{"formula": "BiTh2N2", "sg": "I4/mmm", "experiment": "volume = 22.62 Å³/atom (diffraction)", "xc": "HSE06", "volume per atom [Å³ per atom]": 23.2}